{"compound": "ScInSn", "space_group": "I41/amd", "method": "r²SCAN", "theoretical density [g/cm3]": 6.71, "signed distance to the hull of all other phases (positive above) [meV per atom]": 16, "energy of cohesion [eV/atom]": 3.68, "DOS at the Fermi level [per eV per atom]": 0.40}
{"compound": "InAlTe2", "space_group": "I4/mcm", "method": "r2SCAN+rVV10", "average volume per atom [Å³/atom]": 30.3}
{"compound": "matlockite-type PbBrF", "observed": "volume = 22.10 Å³/atom (diffraction)", "method": "r2SCAN+rVV10", "average volume per atom [Å³/atom]": 21.9}
{"compound": "orthorhombic Ga9Pd2Ca3", "space_group": "Immm", "method": "r²SCAN", "average volume per atom [Å³/atom]": 18.4}
{"compound": "tetragonal MoLa2O6", "space_group": "I-42m", "method": "r²SCAN", "magnetization M [μB per atom]": 0.00}
{"compound": "Ru5In2Ga9", "space_group": "I4/mmm", "method": "r²SCAN", "remark": "the magnetic order is undecided", "largest atomic magnetic moment [Bohr magnetons]": 0.39, "J_s [T]": 0.02, "modulus of the electron spin polarization P(E_F) [%]": 52, "energy of the lowest non-ferromagnetic order relative to the ferromagnetic state [meV per magnetic atom]": 2}
{"compound": "monoclinic Sn2BaO3", "space_group": "C2/c", "method": "HSE", "heat of formation [eV/atom]": -1.81}
{"compound": "tetragonal BeCu2GeSe4", "space_group": "I-42m", "method": "HSE06+D3", "calculated direct band gap [eV]": 0.99, "calculated energy gap including spin-orbit interaction [eV]": 0.80, "theoretical density [g/cm3]": 5.57, "signed distance to the hull of all other phases (positive above) [meV per atom]": 20}
{"compound": "half-Heusler ScAuSn", "space_group": "F-43m", "system": "compare: mixture", "method": "RPBE", "DFT-RPBE band gap energy E_g [eV]": 0.13}
{"compound": "monoclinic InAu6Cu5", "space_group": "P2/m", "method": "r²SCAN", "B_0 [GPa]": 146}
{"compound": "tetragonal Ni2LuGe2", "space_group": "I4/mmm", "system": "(103) face, spin polarization neglected", "method": "r2SCAN+rVV10", "work function φ [eV]": 4.43}
{"compound": "orthorhombic InCa3P3", "space_group": "Pnma", "method": "r²SCAN", "calculated direct band gap [eV]": 1.33}
{"compound": "CaLa2C", "space_group": "P-3m1", "system": "(10-12) surface", "method": "r²SCAN", "surface energy γ [J/m^2]": 0.58}
{"compound": "cubic VZr7Pb8O24", "space_group": "Pm-3m", "method": "r2SCANh", "remark": "the magnetic order is undecided", "largest atomic magnetic moment [Bohr magnetons]": 0.80, "J_s [T]": 0.02, "energy of the lowest non-ferromagnetic order relative to the ferromagnetic state [meV per magnetic atom]": -1}
{"compound": "monoclinic AgIr7Co24Sc16", "space_group": "C2/m", "method": "r²SCAN", "shear elastic modulus [GPa]": 57, "Young's modulus of elasticity [GPa]": 153}
{"compound": "trigonal Bi4GeS7", "space_group": "P-3m1", "system": "Na substitutional on Bi (Na(Bi))", "method": "the study of a defect in DD-RSH-CAM (in r2SCAN+rVV10's lattice)", "depth of the defect donor level below the conduction band edge (DD-RSH-CAM functional) [eV]": 0.39, "acceptor charge transition level (CTL) of the defect above E_V in DD-RSH-CAM [eV]": 0.66, "deepest defect level from the nearest band edge (DD-RSH-CAM) [eV]": 0.39}